Simulation summary

Mg₃SeTe₂ (Imm2), +3% uniaxial strain parallel to [100] / PET-MAD-S 1.6 (machine-learned potential) / volume 31 Å³ per atom
BaAl₂HfO₆ (R32) / PBE0 / theoretical smallest direct gap 5.579 eV
WMoO₆ (P2₁/m), -0.8% uniaxial strain parallel to [010] / rev-vdW-DF2 / longest distance from W to its first shell of neighbours 2.043 Å / mean transverse strain 0.431 %
MnGeO4 (Cmmm) / revPBE (remark: not the ground state) / largest spin moment on one atom 2.733 μB
ReRu (R-3m) / PBEsol / density 17.06 g/cm³ / mean distance to the nearest neighbour 2.703 Å / lattice constant a 2.703 Å / lattice constant c 13.26 Å / shortest distance from Ru to another atom 2.703 Å
PtMg2 (Fm-3m) / PBEsol / energy of formation -0.6 eV per atom [experiment: PtMg2 (I4/mcm): formation enthalpy -195.6 kJ/mol (powder, 298 K, solution calorimetry in tin)]
ZrTi₃O₈ (Cmmm), shear strain of +1.5% between the [100] and [010] directions / PBE / theoretical smallest direct gap 2.147 eV
CdI2-type magnesium iodide, biaxial ε∥ = -0.8%, (0001) plane / HSE03 / theoretical band gap 4.3 eV
AgBiO₂ (C2/c), at the lattice parameters of KBiO₂ / HSE06@PBE / theoretical band gap 2.2 eV
tetragonal lead titanate / PBEsol / volume 13 Å³ per atom [experiment: volume 12.63 Å³/atom (diffraction)]
alpha-zirconium, biaxial ε∥ = -3.6%, (0001) plane / r2SCAN / volume 23 Å³ per atom [experiment: unstrained Zr (P63/mmc): volume 23.28 Å³/atom (diffraction)]
AgCuCl₂ (R3m), under 1.5 GPa / PBE / lattice constant a 3.859 Å / lattice constant c 20.76 Å / density 4.507 g/cm³ / mean distance to the nearest neighbour 2.360 Å
Sr₂MoCrO₆ (P4/mmm), biaxial ε∥ = -1%, (001) plane / LDA (remark: not the ground state) / theoretical band gap 0.0 eV
Sn₂Ge₂SSe₃ (Pm) / rev-vdW-DF2 / shortest distance from S to its first shell of neighbours 2.426 Å / longest distance from S to its first shell of neighbours 2.531 Å
Li₄SrSe₂I₂ (P4/mmm) / PET-OMAD-S (machine-learned potential) / elastic constant C44 7.87 GPa
Hf₂SSe₃ (P3m1) / LDA (remark: doubtful: it includes the strain energy of another functional's geometry) / energy of formation -1.4 eV per atom
In₅Sb₄Bi (Imm2), biaxial ε∥ = -0.75%, (001) plane / PBEsol / longest distance from In to its first shell of neighbours 2.890 Å / strain normal to the (001) plane 0.850 %
ε-indium monoselenide / PBE+D3(BJ) / shear modulus (Hill average) 15.22 GPa / Young's modulus (Hill average) 38.64 GPa / energy relative to the C2/m structure 0.52 meV/atom
HfTi₂N₃ (C2/m) / PBEsol (remark: doubtful: it includes the strain energy of another functional's geometry) / energy relative to the P2/m order -2.999 meV/atom
SrCaPt₃O₈ (R3m) / MACE-MPA-0 (machine-learned potential) / volume 14 Å³ per atom
Gd₂Ni₃Ge₅ (Ibam) / PBE+U / energy of formation -0.6 eV per atom
AlGa₃Sb₄ (P-43m) / PBE (remark: doubtful: the gap is so narrow that the bands may be crossed or inverted) / theoretical band gap 0.0 eV
MgAgPO₄ (Cmcm) / MACE-MPA-0+D3(BJ) (machine-learned potential) (remark: without LO-TO splitting) / top optical phonon 1046 cm⁻¹
Zn₄Se₃Te (Cm) / PET-MAD-S 1.6 (machine-learned potential) / bulk modulus 56 GPa
Ni₄MgSi (P-6m2) / PBE / energy of formation -0.2 eV per atom
Ba₂ZrTiO₆ (P4mm), +3% biaxial strain in (001), no Poisson relaxation / PBEsol / mean distance to the nearest neighbour 2.164 Å / shortest distance from Zr to its first shell of neighbours 2.068 Å / longest distance from Zr to its first shell of neighbours 2.151 Å
sodalite-type magnesium oxide / GW (G₀W₀@PBE) / theoretical band gap 5.4 eV [experiment: MgO (Fm-3m): band gap 7.8 eV (direct)]
wurtzite GaN (P63mc), +2.4% biaxial strain in the (0001) plane / PBE / volume 12 Å³ per atom [experiment: unstrained GaN (P63mc): volume 11.52 Å³/atom (diffraction)]
WReS₃Te (P2₁/m) / r2SCAN+rVV10 / volume 20 Å³ per atom
NiFeSe2 (P-4m2) / rev-vdW-DF2 (remark: not the ground state) / energy of formation -0.3 eV per atom
ScGaO₃ (C2/m) / PBE / theoretical smallest direct gap 3.315 eV
CoCuSn₂ (P-3m1) / r2SCAN / volume 18 Å³ per atom